DFT results

As measured, PtS2 (P-3m1) has a volume of 18.26 Å³/atom (diffraction).
Task: estimate the r²SCAN result for PtS2 in Pnnm.
Answer: volume per atom 18 Å3/atom